Calculated properties

ordered W₀.₅Mo₀.₅N [Pmm2, no. 25] by MACE-MPA-0 (machine-learned potential) (remark: without LO-TO splitting) => highest-frequency Γ mode without LO–TO splitting 631 cm^-1
TiZr₂O₆ [Immm, no. 71] by rigid-ion Morse (force field) (remark: without LO-TO splitting) => highest-frequency Γ mode without LO–TO splitting 861 cm^-1
copper(I) sulfide [Pn3̄m, no. 224] by PET-MAD-S 1.6 (machine-learned potential) (remark: without LO-TO splitting) => highest-frequency Γ mode without LO–TO splitting 426 cm^-1
zinc germanium nitride [P3m1, no. 156] by revPBE+D3(BJ) (remark: without LO-TO splitting) => highest-frequency Γ mode without LO–TO splitting 755 cm^-1; vs measured: ZnGeN2 (Pna21): highest zone-centre phonon 785.9 cm⁻¹ (single crystal, polarized micro-Raman)
MgAl₂ [Fd3̄m, no. 227] by MEAM (force field) (remark: without LO-TO splitting) => highest-frequency Γ mode without LO–TO splitting 413 cm^-1
BeZnSeTe [Pmm2, no. 25], (100)-plane biaxial strain: +3.6% by PBE+D3(BJ) (remark: without LO-TO splitting) => highest-frequency Γ mode without LO–TO splitting 411 cm^-1
BeHg₂Zn₂O₅ [C2/m, no. 12] by MACE-MPA-0 (machine-learned potential) (remark: without LO-TO splitting) => highest-frequency Γ mode without LO–TO splitting 850 cm^-1
InGaS2 [P63mc], on the lattice of InGaSe2 by PBE+D3(BJ) (remark: without LO-TO splitting) => highest-frequency Γ mode without LO–TO splitting 295 cm^-1
RhNiCuAl₃ [Cmcm, no. 63] by DFT-PBEsol (remark: without LO-TO splitting) => highest-frequency Γ mode without LO–TO splitting 392 cm^-1
ordered Sn₀.₂₅Si₀.₇₅ [P3m1, no. 156], lattice fixed to that of GeSi₃ by PET-OMat-S (machine-learned potential) (remark: without LO-TO splitting) => highest-frequency Γ mode without LO–TO splitting 510 cm^-1
Mn4N [P-43m] by PET-OMat-S (machine-learned potential) (remark: without LO-TO splitting) => highest-frequency Γ mode without LO–TO splitting 590 cm^-1
KSbCrO₃ [Imm2, no. 44] by MACE-MPA-0 (machine-learned potential) (remark: doubtful: it relaxed to a cell whose proportions differ from the given one's by over 8%; without LO-TO splitting) => highest-frequency Γ mode without LO–TO splitting 559 cm^-1
HfSTe, ultrathin sheet, in-plane εxx = εyy = +0.5% by MACE-MPA-0 (machine-learned potential) (remark: without LO-TO splitting) => highest-frequency Γ mode without LO–TO splitting 260 cm^-1
LaHg2 [P6/mmm], -3% biaxial strain in the (0001) plane by PET-OMat-S (machine-learned potential) (remark: without LO-TO splitting) => highest-frequency Γ mode without LO–TO splitting 126 cm^-1
B1 yttrium monoselenide, (001)-plane biaxial strain: +1.2% by MACE-MPA-0 (machine-learned potential) (remark: without LO-TO splitting) => highest-frequency Γ mode without LO–TO splitting 173 cm^-1
ReO3-type molybdenum(VI) oxide [Pm3̄m, no. 221] by DFT-r2SCAN (remark: without LO-TO splitting) => highest-frequency Γ mode without LO–TO splitting 528 cm^-1; vs measured: MoO3 (Pnma): highest zone-centre phonon 1000 cm⁻¹ (298 K, b_u Mo-O1 stretch, infrared spectroscopy)